Computed values

With r²SCAN, we obtain for trigonal VNiC [P-3] a volume of 9.9 Å³ per atom. Calculations on orthorhombic Sr4CoN3 [Cmmm] with r²SCAN yield a volume of 21.6 Å³ per atom. Calculations on Gd2Mo3O12 [C2/c] with r²SCAN yield a volume of 13.8 Å³ per atom. Experiment gives it a volume of 13.74 Å³/atom (300 K, diffraction). Calculations on cubic Zr4CoPd4Sn4 [P-43m] with r²SCAN+rVV10 yield a volume of 19.9 Å³ per atom. With r²SCAN, we obtain for rhombohedral Be3PN [R3c] a volume of 9.0 Å³ per atom. With r²SCAN, we obtain for monoclinic Tl2O(O2) [C2/m] a volume of 22.3 Å³ per atom. When Tl2O(O2) (Ia-3) is measured, the volume is 14.61 Å³/atom (diffraction). With r²SCAN, we obtain for SrGa2GeN4 [P3121] a volume of 12.8 Å³ per atom. With r²SCAN+rVV10, we obtain for tetragonal Cs6Te2S [I4/mmm] a volume of 52.9 Å³ per atom. With HSE, we obtain for monoclinic Mn4Fe6O15 [C2/c] a volume of 10.1 Å³ per atom. With r²SCAN, we obtain for orthorhombic Zr2TiO6 [Fddd] a volume of 13.3 Å³ per atom. Calculations on MnO2 [Fd-3m] with HSE yield a volume of 10.7 Å³ per atom. As measured, MnO2 (P42/mnm) has a volume of 9.25 Å³/atom (diffraction). With r²SCAN, we obtain for tetragonal Ta2FeB2 [P4/mbm] a volume of 11.3 Å³ per atom. Calculations on CoPd2In3 [P-3m1] with GGA-PBEsol yield a volume of 16.4 Å³ per atom. Calculations on ilmenite silver metaantimonate [R-3] with r²SCAN+rVV10 yield a volume of 13.6 Å³ per atom. As measured, AgSbO3 (Fd-3m) has a volume of 13.44 Å³/atom (298 K, diffraction). With vdW-DF3-opt2, we obtain for rhombohedral BiB4N4 [R-3m] a volume of 13.9 Å³ per atom. Calculations on Ba2Mg3O5 [Cmcm] with r²SCAN yield a volume of 14.4 Å³ per atom. With r²SCAN, we obtain for rhombohedral Cs2KCr3H12 [R-3m] a volume of 13.4 Å³ per atom. With r²SCAN+rVV10, we obtain for K5NaHg3PbSn2 [Amm2] a volume of 35.4 Å³ per atom. With r²SCAN, we obtain for monoclinic Ca2TiTcO6 [P2_1/c] a volume of 11.4 Å³ per atom. Calculations on tetragonal Nb5Co4Ge [P4/mmm] with r²SCAN yield a volume of 15.0 Å³ per atom. With r²SCAN, we obtain for cubic Sn16Ge [Fd-3m] (non-spin-polarized) a volume of 39.4 Å³ per atom. Calculations on monoclinic BiNi3O6 [Pc] with r²SCAN+U+rVV10 yield a volume of 10.2 Å³ per atom. Calculations on hexagonal CoGeNS2 [P6_3/mmc] with r²SCAN+rVV10 yield a volume of 13.7 Å³ per atom. With r²SCAN, we obtain for monoclinic Cu2AgIn3 [Cm] a volume of 19.1 Å³ per atom. With r²SCAN, we obtain for monoclinic Ag3F8 [P2_1/c] a volume of 13.6 Å³ per atom. Experimentally, Ag3F8 (P21/c) has a volume of 13.71 Å³/atom (diffraction). With r²SCAN+rVV10, we obtain for orthorhombic metaboric acid [Pca2_1] a volume of 6.8 Å³ per atom. Experiment gives HBO2 (P21/c) a volume of 8.79 Å³/atom (183 K, diffraction). Calculations on Ba5Zr2P3 [P21/c] with r²SCAN yield a volume of 40.9 Å³ per atom. Calculations on trigonal CaIr3 [P3m1] with r²SCAN yield a volume of 17.0 Å³ per atom. With r²SCAN+U, we obtain for orthorhombic LaMnHfO5 [Pnma] a volume of 13.3 Å³ per atom. With r²SCAN+U, we obtain for CoFe2In3GaO10 [R3m] a volume of 11.8 Å³ per atom. With r²SCAN+rVV10, we obtain for InMoO4(O2) [C2/c] a volume of 16.7 Å³ per atom. With r²SCAN, we obtain for MoGa2B [P2/c] a volume of 14.6 Å³ per atom.